Computed values

C6N12O16 (space group P21/c, no. 14), under 2 GPa
functional: r²SCAN+D3(BJ)
average volume per atom: 10.6 A^3/atom
observed: C6N12O16 (P21/c) at ambient pressure: volume 12.14 Å³/atom (298 K, diffraction)

FePt2Ni (space group I4/mmm)
functional: EAM (force field)
average volume per atom: 12.7 A^3/atom

Al5Ga3N7Sb (space group P3m1, no. 156)
functional: r²SCAN
average volume per atom: 12.9 A^3/atom

MnSTe (space group P-6m2, no. 187)
functional: r²SCAN+rVV10
remark: not the ground state
average volume per atom: 22.2 A^3/atom